## Ba11Nb6S28 (P1)
r2SCAN+rVV10 results
hydrostatic pressure coefficient of the energy gap: -40.5 meV/GPa
theoretical dE_g/d ln V: 1.76 eV
theoretical direct-gap volume deformation potential a$_V$: 1.43 eV
bulk modulus: 43.5 GPa

## Ba2MnNbO6 (I4/mmm)
r2SCAN+U results
hydrostatic pressure coefficient of the energy gap: -27.8 meV/GPa
theoretical dE_g/d ln V: 3.84 eV
theoretical direct-gap volume deformation potential a$_V$: 3.15 eV
logarithmic volume derivative of the magnetic moment: 0.21
bulk modulus: 138 GPa

## C15H15Cl5Cu5N3S3 (Cm)
r2SCAN+rVV10 results
hydrostatic pressure coefficient of the energy gap: 12.7 meV/GPa
theoretical dE_g/d ln V: -0.28 eV
theoretical direct-gap volume deformation potential a$_V$: 0.20 eV
bulk modulus: 21.7 GPa

## SrCo$_3$P$_3$O$_{12}$ (Imma, no. 74)
r2SCAN+U results
hydrostatic pressure coefficient of the energy gap: -14.6 meV/GPa
theoretical dE_g/d ln V: 1.71 eV
theoretical direct-gap volume deformation potential a$_V$: 1.70 eV
logarithmic volume derivative of the magnetic moment: 0.08
bulk modulus: 117 GPa

## Fe4Nb2O9 (Cc)
r2SCAN+U results
hydrostatic pressure coefficient of the energy gap: -14.0 meV/GPa
theoretical dE_g/d ln V: 2.30 eV
theoretical direct-gap volume deformation potential a$_V$: 2.57 eV
logarithmic volume derivative of the magnetic moment: 0.09
bulk modulus: 164 GPa
observed: Fe4Nb2O9 (trigonal, corundum-derived, P-3c1): bulk modulus 155 GPa (powder, 300 K, high-pressure XRD equation of state)

## FeBO3 (P63/mmc)
r2SCAN+U results
hydrostatic pressure coefficient of the energy gap: 19.7 meV/GPa
theoretical dE_g/d ln V: -3.25 eV
theoretical direct-gap volume deformation potential a$_V$: -3.39 eV
logarithmic volume derivative of the magnetic moment: 0.09
bulk modulus: 165 GPa
observed: FeBO3 (trigonal, R-3c): bulk modulus 223.5 GPa (298 K, adiabatic, Hill average of single-crystal stiffnesses, Brillouin scattering)

## Al$_2$Ba$_3$N$_4$ (C2/c, no. 15)
r2SCAN meta-GGA results
hydrostatic pressure coefficient of the energy gap: 18.5 meV/GPa
theoretical dE_g/d ln V: -1.44 eV
theoretical direct-gap volume deformation potential a$_V$: -2.13 eV
bulk modulus: 78.1 GPa

## Ag$_2$BaSiO$_4$ (I$\bar{4}$2m, no. 121)
r2SCAN meta-GGA results
hydrostatic pressure coefficient of the energy gap: 10.8 meV/GPa
theoretical dE_g/d ln V: -1.04 eV
theoretical direct-gap volume deformation potential a$_V$: -1.89 eV
bulk modulus: 96.4 GPa

## NiIrF6 (R-3)
r2SCAN+U results
hydrostatic pressure coefficient of the energy gap: -9.3 meV/GPa
theoretical dE_g/d ln V: 0.39 eV
theoretical direct-gap volume deformation potential a$_V$: 0.32 eV
logarithmic volume derivative of the magnetic moment: 0.00
bulk modulus: 42.1 GPa

## hexagonal BaTiO3 (P63/mmc)
r2SCAN meta-GGA results
hydrostatic pressure coefficient of the energy gap: 8.4 meV/GPa
theoretical dE_g/d ln V: -1.30 eV
theoretical direct-gap volume deformation potential a$_V$: -1.30 eV
bulk modulus: 155 GPa
observed: BaTiO3 (P4mm): bulk modulus 162 GPa

## BaGeO3 (P-62m)
r2SCAN meta-GGA results
hydrostatic pressure coefficient of the energy gap: 49.2 meV/GPa
theoretical dE_g/d ln V: -2.54 eV
theoretical direct-gap volume deformation potential a$_V$: -2.54 eV
bulk modulus: 51.5 GPa

## Cd6SnO8 (Fm-3m)
r2SCAN meta-GGA results
hydrostatic pressure coefficient of the energy gap: 19.9 meV/GPa
theoretical dE_g/d ln V: -2.61 eV
theoretical direct-gap volume deformation potential a$_V$: -2.61 eV
bulk modulus: 132 GPa